crystal; symmetry; case; functional; DOS within ~0.2 eV of EF [states/eV per atom]; average electron speed at the Fermi level [10⁵ m/s]; spin polarization around the Fermi energy [%]; maximum local spin moment [μB]; experiment
orthorhombic Fe3Ga; Immm; uniaxial ε_[010] = +2%, ε⊥ = 0; SCAN; 0.500; 4.551; -35.15; 2.651; unstrained Fe3Ga (Fm-3m): ordered moment = 1.7 μB (for Fe)